## BiSbSe<sub>2</sub>Te (R3m, no. 160)
PBE+D3(BJ) results
formation energy: -0.3 eV/atom

## ZnCdGaSc3O8 (R3m, No. 160)
DFT (PBEsol) results
remark: doubtful
hole mass (harmonic mean over directions): 1.498 m_e

## NiRb<sub>2</sub>Te<sub>2</sub> (Immm, no. 71), uniaxially strained by +1% along [010]
MACE-MPA-0 (machine-learned potential) results
remark: without LO-TO splitting
highest zone-center phonon: 223 cm-1

## Br<sub>4</sub>LiNa<sub>3</sub> (P-43m, no. 215)
r2SCAN meta-GGA results
theoretical band gap: 5.0 eV

## BaBiO2Br (I4mm)
PBE+D3(BJ) results
theoretical band gap: 1.6 eV

## BrClLiNa (R3m, no. 160), uniaxially strained by -1.5% along [0001]
DFT (PBE) results
volume: 22 Å³/atom

## GeHfO<sub>4</sub> (Cmmm, no. 65), fixed TiGeO<sub>4</sub> cell
DFT (PBEsol) results
mean distance to the nearest neighbour: 1.875 Å
mean distance from the Hf site to its 6 nearest neighbours: 2.000 Å

## Al<sub>4</sub>As<sub>3</sub>P (Amm2, no. 38)
GFN1-xTB (tight binding) results
volume: 22 Å³/atom

## SSn (Fm-3m, no. 225), fixed PbS cell
DFT (PBE) results
longitudinal speed of sound in a polycrystal: 4.005 km/s
transverse speed of sound in a polycrystal: 2.409 km/s
elastic Debye temperature: 264.5 K
measured: unstrained SSn (Pnma): longitudinal speed of sound 3715 m/s (ultrasonic pulse echo), transverse speed of sound 1701 m/s (ultrasonic pulse echo); unstrained SSn (orthorhombic, Pnma): Debye temperature 270 K (80 K)

## FeCo (R-3m)
SevenNet-l3i5 (machine-learned potential) results
volume: 11 Å³/atom
measured: FeCo (Pm-3m): volume 11.66 Å³/atom (diffraction)

## Ag2AlSn (P-6m2)
SCAN results
remark: doubtful
density of states within about 0.2 eV of the Fermi level: 0.283 states/eV per atom

## Cu<sub>2</sub>GaS<sub>4</sub>Tl (I-4, no. 82)
SevenNet-l3i5 (machine-learned potential) results
elastic constant C44: 29.11 GPa

## MgMnSe<sub>2</sub> (P-3m1, no. 164)
DFT (PBE) results
remark: not the ground state
lowest optical phonon at the zone centre (negative if imaginary): 93.48 cm⁻¹

## defect chalcopyrite Al<sub>2</sub>CdS<sub>4</sub>
r2SCAN meta-GGA results
remark: doubtful
hole mass (harmonic mean over directions): 1.881 m_e

## Cs<sub>2</sub>F<sub>6</sub>Sn (Fm-3m, no. 225)
PET-MAD-S 1.6+D3(BJ) (machine-learned potential) results
lowest optical phonon at the zone centre (negative if imaginary): 71.34 cm⁻¹

## zinc-blende CdSe
r2SCAN meta-GGA results
Poisson's ratio (Hill average): 0.365
longitudinal speed of sound in a polycrystal: 3.624 km/s
transverse speed of sound in a polycrystal: 1.669 km/s
elastic Debye temperature: 182.7 K
measured: CdSe (P63mc): Poisson's ratio 0.37, longitudinal speed of sound 3.68 km/s (polycrystal, 295 K, ultrasonic pulse-echo), transverse speed of sound 1.622 km/s (polycrystal, 295 K, ultrasonic pulse-echo), Debye temperature 180 K

## Fe<sub>2</sub>Mn<sub>2</sub>Ni (Fmm2, no. 42)
MEAM (force field) results
bulk modulus: 158 GPa

## CuInSe2 (Pmm2)
DFT (PBEsol) results
energy relative to the I-42d order: 1.623 meV/atom

## W3MoO12 (P4/mmm)
DFT (PBEsol) results
remark: doubtful: the gap is so narrow that the bands may be inverted
electron effective mass: 0.21 m_e

## MoS<sub>4</sub>Ti (P-6m2, no. 187)
GFN1-xTB (tight binding) results
remark: doubtful: it relaxed to a cell whose proportions differ from the given one's by over 8%
elastic constant C33: 80.28 GPa
elastic constant C44: 3.81 GPa
Poisson's ratio (Hill average): 0.345

## Ge<sub>3</sub>S<sub>2</sub>Se (P-3m1, no. 164)
PET-OMAD-S (machine-learned potential) results
lowest optical phonon at the zone centre (negative if imaginary): -86.89 cm⁻¹

## AlBN<sub>2</sub> (P-4m2, no. 115), biaxially strained by -3.6% in the (001) plane
DFT (PBEsol) results
remark: without LO-TO splitting
highest zone-center phonon: 990 cm-1

## MoSeTe (P-3m1, no. 164)
HSE06@PBE results
theoretical smallest direct gap: 1.721 eV

## rutile F<sub>2</sub>Zn (P4<sub>2</sub>/mnm, no. 136), biaxially strained by +2.4% in the (001) plane
PET-OMAD-S (machine-learned potential) results
lowest optical phonon at the zone centre (negative if imaginary): 58.61 cm⁻¹

## HfO<sub>9</sub>Pb<sub>3</sub>Ti<sub>2</sub> (Cmm2, no. 35)
DFT (PBEsol) results
hole mass (harmonic mean over directions): 0.500 m_e

## BNi<sub>6</sub>Si<sub>2</sub> (P-62m, no. 189)
PET-OMAD-S (machine-learned potential) results
volume: 10 Å³/atom
measured: volume 10.38 Å³/atom (diffraction)

## Bi<sub>2</sub>Cd (P6/mmm, no. 191)
PET-OMAD-S (machine-learned potential) results
lowest optical phonon at the zone centre (negative if imaginary): 22.55 cm⁻¹

## Bi<sub>2</sub>Sb<sub>2</sub>Se<sub>3</sub>Te<sub>3</sub> (Cm, no. 8), strained +2.25% in shear between [001] and [010]
HSE06 hybrid DFT results
remark: doubtful: the step to a band edge, which was taken from another method's bands, may not hold here
theoretical band gap: 0.0 eV

## KRbS<sub>3</sub> (Cmc2<sub>1</sub>, no. 36), uniaxially strained by +1.5% along [001]
DFT (PBEsol) results
static dielectric constant: 7

## Fe<sub>2</sub>Ge<sub>2</sub>RhY (Cmmm, no. 65)
DFT (PBE) results
lattice constant a: 5.172 Å
lattice constant b: 9.597 Å
lattice constant c: 3.800 Å

## Si<sub>2</sub>TiZr (Cmmm, no. 65)
DFT (PBE) results
density: 4.946 g/cm³
mean distance to the nearest neighbour: 2.649 Å
lattice constant a: 3.786 Å
lattice constant b: 4.537 Å
lattice constant c: 7.632 Å
mean distance from the Zr site to its 12 nearest neighbours: 2.921 Å

## bcc Fe
DFT (PBE) results
bulk modulus: 189 GPa
measured: bulk modulus 168.3 GPa (bcc)